{"compound": "Ti2MoWS8", "space_group": "Pm, #6", "method": "optB88-vdW", "density of states within about 0.4 eV of the Fermi level [states/eV per atom]": 0.303}
{"compound": "LiSrAl2InP4", "space_group": "P-42m, #111", "method": "DFT-PBEsol", "remark": "doubtful: the cell and its end members may not have kept one structure", "energy of mixing from LiSrIn3P4 and LiSrAl3P4 in the P-43m structure [meV/atom]": -12.29}
{"compound": "rock-salt CaO", "space_group": "Fm-3m, #225", "system": "(110) slab, 8.6 Å slab", "method": "HSE06@PBE", "ionization energy [eV]": 4.8}
{"compound": "Ta3Ti2C5", "space_group": "C2/m, #12", "system": "neutral vacancy on the C sublattice (site 3 of 3), simulation box of 30 atoms", "method": "LAK", "density of states within about 0.4 eV of the Fermi level [states/eV per atom]": 0.278}
{"compound": "ScCu2InO4", "space_group": "P-3m1, #164", "system": "neutral vacancy on the In sublattice, referenced to the elemental phases, 32 atoms per supercell, biaxial ε∥ = -1% in (0001)", "method": "DFT (LDA)", "remark": "doubtful: it includes the strain energy of another functional's geometry", "formation energy [eV]": 6.5}
{"compound": "alpha-GeSe", "space_group": "Pnma", "system": "sheet, 2 layers", "measured": "GeSe (orthorhombic layered, Pnma): ionisation energy 5.48 eV (XPS)", "method": "DFT (LDA)", "ionization energy [eV]": 4.8}
{"compound": "Ti2SiGe", "space_group": "C2/m", "method": "DFT-r2SCAN", "density of states within about 0.4 eV of the Fermi level [states/eV per atom]": 0.537}
{"compound": "beta-Ag2Te", "system": "(010) slab, 6.6 Å slab", "method": "DFT (LDA)", "ionization energy [eV]": 5.0}
{"compound": "InGaP2", "space_group": "Pmn2_1, #31", "system": "(100) slab, 6.1 Å slab", "measured": "bulk InGaP2 (alloy, F-43m): band gap 1.9 eV (295 K)", "method": "PBEsol+D3(BJ)", "calculated smallest direct gap [eV]": 1.460}
{"compound": "Nb2AsP", "space_group": "Imm2, #44", "system": "(010) slab, 3.4 Å slab", "method": "DFT-PBE", "surface energy [J/m2]": 1.8}
{"compound": "GaB2N3", "space_group": "Imm2, #44", "system": "(100) slab, 6.8 Å slab", "method": "DFT-r2SCAN", "calculated band gap [eV]": 2.4}
{"compound": "YTaSi2", "space_group": "Pmc2_1, #26", "method": "RPBE", "remark": "doubtful: it includes the strain energy of another functional's geometry", "formation energy [eV/atom]": -0.5}
{"compound": "rhombohedral CsGeCl3", "method": "DFT-r2SCAN", "volume [Å³/atom]": 32}
{"compound": "4H-GaSe", "measured": "GaSe (hexagonal, P63/mmc): electron mass 0.5 m_e (in the basal plane)", "method": "GLLB-SC", "mean electron effective mass [m_e]": 0.13}
{"compound": "Ta3CoW2Mo3", "space_group": "R3, #146", "method": "DFT-PBE", "volume [Å³/atom]": 16}
{"compound": "InGa3B2P6", "space_group": "P3m1", "system": "neutral P vacancy (site 5 of 6), 36-atom cell", "method": "DFT-PBEsol", "remark": "doubtful: the moment doesn't fit the electron count, so bands are partly filled on this k-mesh", "calculated gap between filled and empty levels [eV]": 0.000}
{"compound": "Cu2FeSnS4", "space_group": "Fmm2, #42", "system": "Ge dopant on a Sn site, substituted fraction x = 1/4", "method": "DFT-r2SCAN", "remark": "doubtful: it includes the strain energy of another functional's geometry", "substitution energy [eV]": 0.1}
{"compound": "SnSSe", "space_group": "C2/m", "measured": "SnSSe (alloy, P-3m1): band gap 1.59 eV (nanostructure, diffuse reflectance)", "method": "PBEsol+D3(BJ)", "calculated band gap [eV]": 0.6}
{"compound": "AlBN2", "space_group": "P3m1, #156", "system": "(11-20) slab, 5.7 Å slab", "method": "DFT-HSE06", "calculated band gap [eV]": 3.5}
{"compound": "RuPtPd4Bi6", "space_group": "R-3, #148", "method": "rev-vdW-DF2", "density of states within about 0.4 eV of the Fermi level [states/eV per atom]": 0.548}
{"compound": "orthorhombic perovskite ScAlO3", "system": "(001) slab, 9.9 Å slab", "method": "MS2", "calculated smallest direct gap [eV]": 3.852}
{"compound": "α-PbO2-type GeO2", "system": "(010) slab, 5.4 Å slab", "method": "PBE0@PBE", "ionization energy [eV]": 9.5}
{"compound": "PtTe2", "space_group": "P-3m1", "system": "neutral Te-on-Pt antisite, 27-atom cell", "method": "DFT-r2SCAN", "density of states within about 0.4 eV of the Fermi level [states/eV per atom]": 0.378}
{"compound": "WTi3Se5S3", "space_group": "P3m1, #156", "method": "rVV10", "formation energy [eV/atom]": -0.9}